crystal & symmetry & case & experiment & theory & remark & result \\
\hline
anti-CdI2-type OTi$_2$ & P$\bar{3}$m1 & - & - & SevenNet-l3i5 (machine-learned potential) & - & V/N 12.3 Å3/atom \\
Sn3SeTe2 & P-3m1 & (11-20) surface, 8.9 Å film & - & DFT (LDA) & - & computed bandgap 0.59 eV \\
GeSb2Se4 & R3m & - & - & hybrid DFT (HSE06) & doubtful: the step to a band edge, which was taken from another method's bands, may not hold here & computed bandgap 0.29 eV \\
DyTaO4 & P2/c & - & volume 12.36 Å³/atom (diffraction) & MACE-MPA-0 (machine-learned potential) & not the ground state & V/N 12.6 Å3/atom \\
Ag2CuAl9 & P4/mmm & neutral B interstitial, 24-atom cell, from the pure elements & - & DFT (r2SCAN) & - & defect formation energy 0.60 eV \\
Al$_3$Rh & P4/mmm & (110) slab, t$_{film}$ = 6.1 Å & - & DFT (LDA) & - & D(E) averaged from about 0.2 eV below to about 0.2 eV above E$_F$ 0.650 states/eV per atom \\
rutile-type F$_2$Zn & - & neutral missing F atom, 24 atoms per supercell & undoped F2Zn (P42/mnm): band gap 7.0 eV & DFT-PBE & - & computed largest spacing between adjacent energy levels near the Fermi level 2.846 eV; computed energy of the lowest unoccupied state relative to the highest occupied state 0.000 eV \\
ordered PbS$_{0.5}$Te$_{0.5}$ & R$\bar{3}$m & (11$\bar{2}$0) slab, t$_{film}$ = 4.4 Å & - & DFT-PBEsol & - & surface energy γ 0.25 J/m^2 \\
rosiaite (O$_6$PbSb$_2$) & - & (11$\bar{2}$0) slab, t$_{film}$ = 8.1 Å & - & DFT-PBE & - & E$_{vac}$ − E$_{VBM}$ 7.20 eV \\
VNbO4 & Imm2 & (100) surface, 6.0 Å film & - & r2SCAN+rVV10 & - & largest atomic spin magnetic moment 1.741 μB \\
C$_5$GeSi$_4$Sn$_2$ & P3m1 & Bi atom occupying a Si lattice site (site 4 of 4), Bi doping level: 6.25% & - & DFT (r2SCAN) & - & cell parameter a 3.392 angstrom; lattice constant c 17.04 angstrom; average distance from the impurity site to the 3 nearest atoms 2.353 angstrom; per-atom volume change ΔV/V$_0$ 3.004 % \\
K2PtCl6-type Cl$_6$Rb$_2$Ti & - & (111) slab, t$_{film}$ = 11.8 Å & - & DFT-PBE & - & E$_{vac}$ − E$_{VBM}$ 6.73 eV \\
HfN$_2$W & P$\bar{6}$m2 & O atom occupying a N lattice site, substituted fraction x = 1/18 & - & DFT (r2SCAN) & - & substitution energy E$_{sub}$ -0.20 eV \\
Ru & Fm-3m & - & Ru (hexagonal, P63/mmc): density 12.45 g/cm³ & DFT-PBE & - & cell parameter a 3.810 angstrom; mass per unit volume 12.14 g/cm3; mean NN distance 2.694 angstrom; smallest interatomic separation 2.694 angstrom \\
B20 NiSi & - & neutral missing Si atom, Si-rich limit, 32-atom supercell & - & DFT-PBEsol & - & defect formation energy -0.29 eV \\
MnPTe$_3$ & - & free-standing 2D crystal & - & DFT-PBE & - & D(E) averaged from about 0.4 eV below to about 0.4 eV above E$_F$ 0.470 states/eV per atom; near-E$_F$ spin polarization 27.61 %; largest atomic spin magnetic moment 3.948 μB \\